First-principles data

trigonal InGaN$_2$ in #156, +1.5% shear strain between [11-20] and [1-100] | DFT (PBE) | average nearest-neighbor distance ⟨d$_{NN}$⟩: 2.027 angstrom | shortest center-to-vertex distance in the N coordination polyhedron: 1.947 angstrom | longest N bond length in the first coordination shell: 2.200 angstrom
Sn3GeO4 in Cm | rev-vdW-DF2 (remark: doubtful: the cell's symmetry or starting geometry may have kept it from a lower structure) | shortest center-to-vertex distance in the Ge coordination polyhedron: 1.948 angstrom | longest Ge bond length in the first coordination shell: 1.961 angstrom
TbFe4C4 in P4_2/nmc | DFT (PBE) | ΔE$_f$: 0.13 eV per atom
orthorhombic ScNbO$_4$ in #65 | DFT (PBE) | lowest zone-center optical phonon frequency (negative if imaginary): -132.6 1/cm
monoclinic NbOI$_2$ in #5, -3% uniaxial strain along [001] | MACE-MPA-0+D3(BJ) (machine-learned potential) | cell volume per atom: 27.1 A^3/atom
trigonal Cd$_4$Pb$_2$S$_3$Se$_3$ in #156 | PET-OMat-S (machine-learned potential) | cell volume per atom: 31.1 A^3/atom
trigonal MgZn$_3$O$_4$ in #156 | DFT (PBEsol) | computed lowest direct bandgap: 0.974 eV [measured: Mg0.25Zn0.75O (alloy, wurtzite, P63mc): band gap 3.8 eV (film, 300 K, optical absorption)]
tetragonal BaSrTi$_2$O$_6$ in #123, +0.75% uniaxial strain along [001] | DFT (PBE) | average lateral strain: -0.186 %
trigonal HgMg$_2$SeTe$_2$ in #156 | PBE+D3(BJ) | lowest zone-center optical phonon frequency (negative if imaginary): 14.37 1/cm
tetragonal YAlO$_3$ in #140 | vdW-DF-cx | electron band mass: 0.63 m₀
Ni2Pt2GeSi3 in Pm, -1.6% uniaxial strain along [010] | RPBE | computed electronic band gap: 0.00 eV
orthorhombic SnSi$_3$O$_8$ in #47, -2% biaxial strain in the (001) plane | DFT (PBEsol) | lattice constant a: 2.760 angstrom | b-axis lattice constant: 6.036 angstrom | unit-cell edge length c: 6.248 angstrom | calculated density: 5.281 g/cc | average nearest-neighbor distance ⟨d$_{NN}$⟩: 1.778 angstrom | shortest center-to-vertex distance in the Si coordination polyhedron: 1.674 angstrom
C11b WSi$_2$ | DFT (PBEsol) | density of states within about 0.2 eV of the Fermi energy: 0.086 states/eV per atom
orthorhombic Sr$_2$HfZrO$_6$ in #53 | vdW-DF2 | computed lowest direct bandgap: 3.512 eV
orthorhombic RuNbO$_4$ in #65 | PW91 | cell volume per atom: 11.5 A^3/atom
monoclinic Pb$_4$SSe$_2$Te in #12, -1% uniaxial strain along [010] | LDA (VWN) (remark: doubtful: the gap is so narrow that the bands may be inverted) | electron band mass: 0.11 m₀
hexagonal TaCo$_6$Ge$_6$ in #191, -2% uniaxial strain along [1-100] | DFT (PBE) | lattice constant a: 4.953 angstrom | unit-cell edge length c: 7.781 angstrom | calculated density: 9.624 g/cc | average nearest-neighbor distance ⟨d$_{NN}$⟩: 2.450 angstrom | shortest center-to-vertex distance in the Ta coordination polyhedron: 2.606 angstrom | longest Ta bond length in the first coordination shell: 3.183 angstrom
monoclinic Sb$_4$S$_3$Se$_3$ in #11, -1% biaxial strain in the (001) plane | PET-MAD-S 1.6+D3(BJ) (machine-learned potential) | cell volume per atom: 25.9 A^3/atom
Sn2GeSi in P-4m2 | PET-MAD-S 1.6 (machine-learned potential) | cell volume per atom: 28.2 A^3/atom
tetragonal Cu$_4$SbAs in #99 | PET-MAD-S 1.6 (machine-learned potential) | C$_{44}$: 10.19 GPa | Voigt-Reuss-Hill Poisson ratio ν$_{VRH}$: 0.412 | longitudinal sound velocity v$_l$ (polycrystalline): 3.987 km s⁻¹ | aggregate shear-wave velocity V$_S$: 1.546 km s⁻¹ | Debye temperature from elastic constants: 211.1 K
Gd2Au2Al6Si3 in I4mm | PBE+U | lattice constant a: 4.140 angstrom | unit-cell edge length c: 28.52 angstrom
cubic K$_3$CoF$_6$ in #225, +4.5% biaxial strain in the (001) plane | DFT (PBEsol) | calculated density: 2.705 g/cc | average nearest-neighbor distance ⟨d$_{NN}$⟩: 2.216 angstrom | shortest center-to-vertex distance in the Co coordination polyhedron: 1.861 angstrom | longest Co bond length in the first coordination shell: 1.966 angstrom | out-of-plane strain ε$_⊥$ for the (001) orientation: -1.798 % [measured: unstrained K3CoF6 (cubic, Fm-3m): density 3.11 g/cm³]
rhombohedral BaCo$_2$AsPO$_8$ in #146, -3% biaxial strain in the (0001) plane, other dimensions held | DFT (PBE) | maximum spin magnetic moment on a single atom: 2.573 μ_B | mean biaxial stress (tension positive): -7.479 GPa
triclinic Mg$_4$HfSnSi$_2$N$_8$ in #1 | PET-OMat-S (machine-learned potential) (remark: without LO-TO splitting) | highest optical phonon frequency at Γ: 822 1/cm